Q: What does r2SCAN+rVV10 give for monoclinic ScCl3·6H2O (No. 14)?
A: The atomic volume is 11.0 Å3/atom.
When ScCl3·6H2O (P21/c) is measured, the volume is 11.47 Å³/atom (173 K, diffraction).

Task: estimate the r²SCAN result for hexagonal LaPdPt3B (No. 191).
Answer: bulk elastic modulus 175 GPa

Task: estimate the r²SCAN result for tetragonal Nb5Si4 (No. 92).
Answer: Nb 4d electron count per atom (filled states) 4.4, occupied Nb 4d band center relative to the Fermi level -3.00 eV, Si 3p electron count per atom (filled states) 2.8 and occupied Si 3p band center relative to the Fermi level -4.15 eV

Q: What does r²SCAN give for monoclinic NaAgP2O6 (No. 15)?
A: The nearest-neighbour P–O distance is 1.48 Å, the nearest-neighbour Na–O distance is 2.33 Å and the nearest-neighbour Ag–O distance is 2.45 Å.

Task: estimate the r2SCAN+rVV10 result for orthorhombic Rb3Hg2Br7 (No. 65).
Answer: hole effective mass along the c axis 0.40 m₀, hole effective mass along the b axis 2.5 m₀ and hole effective mass along a 11 m₀

Q: What does r²SCAN give for cubic WCrMnGa (No. 216)?
A: The E_f is 0.09 eV per atom.

Task: estimate the r²SCAN result for tetragonal V2Rh3Zn (No. 123).
Answer: modulus of rigidity (G) 98.0 GPa, E-modulus 255 GPa, Poisson ratio 0.30, density 9.75 g/cc, bulk modulus 215 GPa and AU 0.55

Q: What does r²SCAN give for orthorhombic PrAgAs2 (No. 62)?
A: The real part of the relative permittivity at 633 nm is 12 and the absorptive part ε2 of the complex permittivity for 633 nm light is 16.

Task: estimate the r²SCAN result for tetragonal PtIn5 (No. 140).
Answer: mean Bader atomic volume of platinum 24.0 Å3 and mean Bader atomic volume of indium 23.0 Å3

Task: estimate the r2SCAN+rVV10 result for SrY2Se3 (P-3m1).
Answer: mean Bader atomic volume of strontium 18.8 Å3, mean Bader atomic volume of yttrium 16.3 Å3 and mean Bader atomic volume of selenium 33.9 Å3

Q: What does r2SCAN+rVV10 give for monoclinic BaLa4Te5 (No. 12)?
A: The C_abs/V of a small sphere in water (400–700 nm) is 14 μm²/μm³ and the C_abs/V of a small sphere in water (700–1350 nm) is 24 μm²/μm³.

Task: estimate the r²SCAN result for TiW2Ru5B2 (P4/mbm).
Answer: ρλ along the worst axis 70.6 ×10⁻¹⁶ Ω m²

Q: What does HSE give for AgIrS2 (P2/c)?
A: The theoretical Eg (direct) is 1.76 eV, the theoretical band gap with SOC is 1.64 eV and the theoretical lowest direct bandgap including spin-orbit interaction is 1.77 eV.

Task: estimate the r²SCAN result for orthorhombic CaAgF3 (No. 62).
Answer: Ag 4d electron count per atom (filled states) 10, Ag 4d-band center vs. VBM (occupied states) -0.72 eV, F 2p electron count per atom (filled states) 5.8 and F 2p-band center vs. VBM (occupied states) -3.36 eV

Task: estimate the r²SCAN result for rhombohedral Ag6Zn12Al (No. 148).
Answer: interband contribution to ε2 at 3 eV 11 and interband contribution to ε2 at 5 eV 2.6

Task: estimate the r²SCAN result for Ta2IrPd (P4/mmm).
Answer: spectral width of the hyperbolic regime 0.00 eV and mean imaginary dielectric constant ε₂ due to interband transitions at wavelengths of 800 to 2500 nm 30

Q: What does r²SCAN give for Li4ReO5 (P-1)?
A: The E_f is -2.09 eV per atom.

Q: What does r²SCAN give for rhombohedral YAgSeS (No. 166)?
A: The modulus of rigidity (G) is 18.4 GPa, the E-modulus is 50.7 GPa, the Poisson ratio is 0.37, the density is 5.47 g/cc, the bulk modulus is 67.3 GPa and the AU is 1.0.

Q: What does r²SCAN give for Gd2(C2O4)(HPO3)2·4H2O (P-1)?
A: The nearest-neighbour H–O distance is 0.97 Å, the nearest-neighbour C–O distance is 1.25 Å, the nearest-neighbour H–P distance is 1.40 Å, the nearest-neighbour P–O distance is 1.52 Å and the nearest-neighbour Gd–O distance is 2.32 Å.

Q: What does r2SCAN+rVV10 shifted to the HSE06 gap give for Ba4As2O (I4mm)?
A: The ordinary index no at 589 nm (E ⊥ c) is 3.12 and the refractive index along the c axis at 589 nm is 3.35.

Task: estimate the r²SCAN result for tetragonal Ni6SnTe2 (No. 107).
Answer: Drude plasma frequency 3.34 eV, rms electron group velocity at EF 3.40 ×10⁵ m/s, ρ0λ product 16.1 ×10⁻¹⁶ Ω m², minimum plasma energy ħω_p 1.86 eV, maximum plasma frequency 3.87 eV and product of bulk resistivity and mean free path (ρ0λ) along the optimal axis 12.1 ×10⁻¹⁶ Ω m²

Q: What does r²SCAN give for rhombohedral WCr2Rh9 (No. 160)?
A: The net spin moment is 0.04 μB/atom.

Task: estimate the r²SCAN result for monoclinic La2Mg2Ru (No. 15).
Answer: abs(CQ) for Mg 5.56 MHz, frequency of the uppermost Mg NQR line 1.52 MHz, Ru-site Vzz 15.6 ×10²¹ V/m², ηQ(Ru) 0.88, abs(CQ) for Ru 174 MHz and frequency of the uppermost Ru NQR line 46.9 MHz

Task: estimate the r²SCAN result for PtBiSb (P213).
Answer: DOS at EF with SOC 0.15 per eV per atom

Task: estimate the r2SCAN+U result for monoclinic Cr2V4O13 (No. 14).
Answer: bulk elastic modulus 48 GPa

Q: What does r²SCAN give for tetragonal Nb6MoPt (No. 139)?
A: The lightness in the CIE L*a*b* color space is 84, the CIELAB a* is 1, the CIELAB b* is 4 and the colour coordinate C* (CIELAB) is 4.

Task: estimate the r2SCAN+U+rVV10 shifted to the HSE06 gap result for triclinic CsSrCo2Br8 (No. 2).
Answer: long-wavelength refractive index 2.03, ε∞ 4.12, refractive index n (λ = 589 nm) 1.76, Δn(λ → ∞) 0.339, optical birefringence at 589 nm 0.447 and optical absorption edge at 1 μm⁻¹ (direct transitions only) 1.02 eV

Task: estimate the r2SCAN shifted to the HSE06 gap result for monoclinic TeSO4 (No. 9).
Answer: optical absorption edge at 1 μm⁻¹ (direct transitions only) 4.55 eV, theoretical absorption threshold measured from the band-gap energy 0.36 eV, optical absorption edge at 10 μm⁻¹ (direct transitions only) 4.66 eV, direct optical absorption coefficient α at λ = 589 nm 0.00 per μm and η_max of an ideal 0.5 μm thick solar cell (direct transitions only) 0.0 %

Task: estimate the r2SCAN + SOC result for orthorhombic Cd2SnAs4 (No. 62).
Answer: r²SCAN bandgap including SOC 0.46 eV

Task: estimate the r2SCAN shifted to the HSE06 gap result for orthorhombic Ba2CaWN4 (No. 70).
Answer: n (E ∥ a, λ = 589 nm) 2.50, n (E ∥ b, λ = 589 nm) 2.57 and refractive index along the c axis at 589 nm 2.47

Q: What does r²SCAN give for hexagonal MgAg6Al (No. 187) (remark: metallic, and in good metals electrons carry most of the heat)?
A: The κe (Wiedemann–Franz, 300 K) is 110 W/(m·K), the bulk-to-shear modulus ratio is 4.12, the longitudinal wave speed cL is 3.93 km s⁻¹, the transverse acoustic velocity is 1.68 km s⁻¹, the Debye velocity is 1.90 km s⁻¹, the Debye temperature TD is 220 K and the minimum lattice contribution to the thermal conductivity is 0.61 W/(m·K).

Task: estimate the r2SCAN+rVV10 result for monoclinic C4H8N2O3 (No. 14).
Answer: energy offset between the first and second valence bands 0.00 eV